When cubic HgTe (F4̄3m) (+0.8% strain applied along the [110] axis) is calculated with MACE-MPA-0 (machine-learned potential), the energy relative to the unstrained cell is 0.298 meV/atom and the uniaxial stress, positive in tension is 0.322 GPa.
When cubic SrF₂ (Fm3̄m) (+0.5% isotropic strain within the (110) plane) is calculated with GGA-PBEsol, the lowest optical phonon at the zone centre (negative if imaginary) is 206.1 cm⁻¹ and the mean electronic relative permittivity is 2.283. In the lab, unstrained SrF2 (fluorite, Fm-3m) shows an electronic permittivity of 2.07 (80 K).
We ran AM05 on Cu₆Ca₂P₅ (I4/mmm) (-1% isotropic strain within the (001) plane) and found that its density of states within about 0.4 eV of the Fermi level is 0.212 states/eV per atom.
We ran SCAN on Nb₂S₅ (Pmm2) and found that its density of states within about 0.4 eV of the Fermi level is 0.330 states/eV per atom.
We ran PET-OMat-S+D3(BJ) (machine-learned potential) on In5GaP6 (Pm) (-1.5% uniaxial strain along [010]) and found that its volume is 24.4 Å³/atom.
We ran PET-OMAD-S (machine-learned potential) on SiGe₇ (P4̄3m) and found that its shear modulus (Hill average) is 40.78 GPa, its Young's modulus (Hill average) is 101.8 GPa, its elastic constant C11 is 106.4 GPa, its elastic constant C12 is 47.49 GPa and its elastic constant C44 is 50.69 GPa.
We ran CHGNet 0.3.0 (machine-learned potential) on ZnCdO₂ (P4̄m2) (-0.75% strain applied along the [100] axis) and found that its energy relative to the unstrained cell is 0.190 meV/atom and its uniaxial stress, positive in tension is -0.564 GPa.
We ran GGA-PBE on tetragonal TiCaO₃ (I4/mcm) and found that its mean electronic relative permittivity is 6.338, its long-wavelength refractive index (mean over directions) is 2.518 and its birefringence (extraordinary less ordinary index) is 0.014. Measurements on TiCaO3 (Pnma) find an electronic permittivity of 6 (square of refractive index) and a refractive index of 2.35 (average over directions). Measurements on TiCaO3 (perovskite, orthorhombic, Pnma) find a size of the birefringence of 0.002 (single crystal, at 589 nm).
We ran r2SCAN+rVV10 on Cu₇Ag₂NiIn₂ (Pmm2) and found that its density of states within about 0.4 eV of the Fermi level is 0.359 states/eV per atom.
We ran PBE+U on Ni₃EuGe₂ (P6/mmm) and found that its lattice constant a is 5.453 Å and its lattice constant c is 3.700 Å.
We ran r²SCAN on tetragonal CsO₂ (I4/mmm) (6 GPa) (remark: without LO-TO splitting) and found that its highest zone-center phonon is 1214 cm-1. Measurements on CsO2 (I4/mmm) at ambient pressure find a highest zone-centre phonon of 1136 cm⁻¹ (single crystal, Raman).
When TiZrPb₂O₆ (Pmm2) (5 GPa) is calculated with GGA-PBEsol, the volume is 13.1 Å³/atom.
We ran GGA-PBEsol on Ga₃InO₆ (R3) (uniaxial [0001] strain of -2.25%, laterally clamped) and found that its electron effective mass is 0.21 m_e.
We ran revPBE on Ti₅CN₄ (R3̄m) (constrained to the Zr₅CN₄ lattice) and found that its calculated band gap is 0.00 eV.
We ran LDA on Be₂MgP₂ (P3̄m1) and found that its bulk modulus is 97 GPa.
We ran MACE-MPA-0 (machine-learned potential) on half-Heusler NiGdSb (remark: without LO-TO splitting) and found that its highest zone-center phonon is 161 cm-1.
When a nanosheet of WSeTe (isotropic in-plane strain of -0.5%) is calculated with Stillinger-Weber (force field) (remark: without LO-TO splitting), the highest zone-center phonon is 343 cm-1.
When Sn₄PdCo (P4/mmm) (constrained to the CoNiSn₄ lattice) is calculated with GGA-PBE, the density of states within about 0.2 eV of the Fermi level is 0.362 states/eV per atom.
We ran r²SCAN on NbLiO₃ (C2/m) (12 GPa) and found that its calculated smallest direct gap is 3.505 eV. Experimentally, NbLiO3 (R3c) at ambient pressure has a smallest direct gap of 4.12 eV (optical absorption).
When NiPdPt₂Si₄ (Pm) (12 GPa) is calculated with GGA-PBE, the longest distance from Pt to its first shell of neighbours is 2.829 Å and the change in volume is -5.987 %.
When InLiS (P4/mmm) is calculated with WC, the volume is 21.4 Å³/atom.
When Mg₂SSe (R3̄m) is calculated with PET-OMAD-S (machine-learned potential), the volume is 18.8 Å³/atom.
We ran SevenNet-l3i5 (machine-learned potential) on NbSbCl (R3m) (remark: doubtful: it includes the strain energy of another functional's geometry) and found that its formation energy is -0.59 eV/atom.
We ran rev-vdW-DF2 on ZrI₄ (P4̄3m) and found that its lattice constant a is 6.145 Å, its density is 4.285 g/cm³, its mean distance to the nearest neighbour is 2.692 Å, its shortest distance from Zr to its first shell of neighbours is 2.692 Å and its longest distance from Zr to its first shell of neighbours is 2.692 Å. When ZrI4 (phase not stated) is measured, the density is 4.85 g/cm³ (cubic).